First-principles data

Task: estimate the HSE06@PBE result for Na₄SnO₄ (sodium orthostannate) (P-1).
Answer: theoretical bandgap 3.67 eV

Q: What does DFT (PBE) give for Pd₄GeSi₃ (Pm) (+2% [100] uniaxial strain, lateral dimensions fixed)?
A: The theoretical bandgap is 0.00 eV.

Q: What does DFT (LDA) give for Ta₂WCN₂ (Pm)?
A: The theoretical bandgap is 0.00 eV.

In the lab, CdZnSe2 (alloy, F-43m) shows a band gap of 2.1 eV (experimental value quoted from Adachi's 2009 compilation).
Task: estimate the HSE06@PBE result for CdZnSe₂ (R3m).
Answer: theoretical bandgap 1.59 eV

In experiments on MgTiO3 (R-3) at ambient pressure, the band gap is 3.7 eV (298 K).
Q: What does DFT (PBE) give for MgTiO₃ (magnesium titanate) (R-3c) (P = 3 GPa)?
A: The theoretical bandgap is 2.46 eV.

In experiments on Mg3Sb2 (P-3m1), the band gap is 0.82 eV (hexagonal).
Q: What does PBEsol0 give for α-magnesium antimonide (remark: doubtful: the k-points may have missed a band edge, or a crossing of bands)?
A: The theoretical bandgap is 1.26 eV.

Task: estimate the DFT (PBE) result for Y₂In (P6₃/mmc).
Answer: theoretical bandgap 0.00 eV

In experiments on SiC (P63mc), the band gap is 2.8 eV (8-layer polytype, optical).
Q: What does hybrid DFT (HSE06) give for 8H-silicon carbide (P6₃mc)?
A: The theoretical bandgap is 2.68 eV.

Task: estimate the HSE06@PBE result for Mg₂HfGeO₆ (R3) (ε_biax = +2.25% in the (0001) plane).
Answer: theoretical bandgap 4.99 eV

Q: What does DFT (PBEsol) give for Pb4SSe2Te (C2/m) (-1% uniaxial strain along [010])?
A: The theoretical bandgap is 0.25 eV.

Q: What does DFT (r2SCAN) give for CoAgSi₂ (Pmc2₁) (ε_biax = -1% in the (100) plane)?
A: The theoretical bandgap is 0.00 eV.

Q: What does PBEsol0 give for MgCd₃Zn₂O₆ (Cm) (ε_biax = +1.6% in the (001) plane)?
A: The theoretical bandgap is 2.35 eV.